Calculated properties

Task: estimate the r²SCAN result for ordered Hf₀.₅Zr₀.₅VAs (space group I4mm, #107).
Answer: V/N 17 Å³ per atom

Task: estimate the r²SCAN result for Mg₄AgGa₃ (space group Pmma, #51).
Answer: V/N 18 Å³ per atom

Experimentally, Li7NbN4 (Pa-3) has a volume of 9.89 Å³/atom (diffraction).
Task: estimate the r²SCAN result for Li₇NbN₄ (space group P4₂/nmc, #137).
Answer: V/N 10 Å³ per atom

Task: estimate the r²SCAN result for LiBaAgAs₂ (space group I4̄m2, #119).
Answer: V/N 23 Å³ per atom

Experiment gives Cs3InP2 (P-1) a volume of 38.09 Å³/atom (diffraction).
Q: What does r2SCAN+rVV10 give for Cs3InP2 (space group P-1)?
A: The V/N is 38 Å³ per atom.

Q: What does r²SCAN give for YbFeON (space group Pca2₁, #29)?
A: The V/N is 14 Å³ per atom.

In the lab, Rh (Fm-3m) shows a volume of 13.75 Å³/atom (diffraction).
Q: What does r²SCAN give for Rh (space group P63/mmc)?
A: The V/N is 14 Å³ per atom.

Task: estimate the r2SCAN+U result for AgCu₂PdF₈ (space group C2/m, #12).
Answer: V/N 13 Å³ per atom